Computed values

According to r2SCAN, NbTaMgO6 [P-42_1m] has a cell parameter a of 4.726 Å, a unit-cell parameter c of 9.187 Å, a ρ of 6.379 g/cc, an average nearest-neighbour interatomic distance of 1.989 Å, a minimum distance from Ta to its nearest neighbors of 1.977 Å and a d_max from Ta to its first coordination shell of 1.992 Å.

At the PBE level, Cd2Mg2S3Se [Cmmm] ((010) biaxial strain, ε∥ = +2%, ε⊥ = 0) shows a minimum optical phonon frequency ω_min at the Γ point (imaginary modes negative) of -79.43 cm^-1.

At the GW (G0W0@PBE) level, lanthanum aluminate [P3m1] shows a calculated Eg of 3.72 eV. Experiment gives LaAlO3 (R-3c) a band gap of 5.6 eV (single crystal, optical measurement).

According to LDA, Al5Ag2Mn3 [P4/mmm] has a DOS near EF (about ±0.2 eV) of 0.492 states/eV per atom, a spin polarization near EF of -30.22 % and a largest single-site spin moment (m_max) of 2.171 μ_B.

According to PBE, AlGa2SbAs2 [Pm] has a formation energy of -0.30 eV/atom.

At the PBEsol level, Sn4AuPd6Ag [C2/m] (-1% (001) biaxial strain) shows a cell parameter a of 13.65 Å, a cell parameter along the b axis of 4.504 Å, a unit-cell parameter c of 7.934 Å, a ρ of 11.65 g/cc, an average nearest-neighbour interatomic distance of 2.704 Å and a minimum distance from Ag to its nearest neighbors of 2.816 Å.

At the PBE level, ZnMo3Ta3Ge [R3] (+2.4% [0001] uniaxial strain, lateral dimensions fixed) shows a DOS near EF (about ±0.2 eV) of 0.833 states/eV per atom, an E_strained − E_unstrained of 8.312 meV atom⁻¹ and a uniaxial stress (tension positive) of 6.820 GPa.

At the PBEsol level, MoW3O12 [P4] (under uniaxial strain of -1% in the [001] direction) shows an E_strained − E_unstrained of 0.935 meV atom⁻¹ and a uniaxial stress (tension positive) of -2.067 GPa.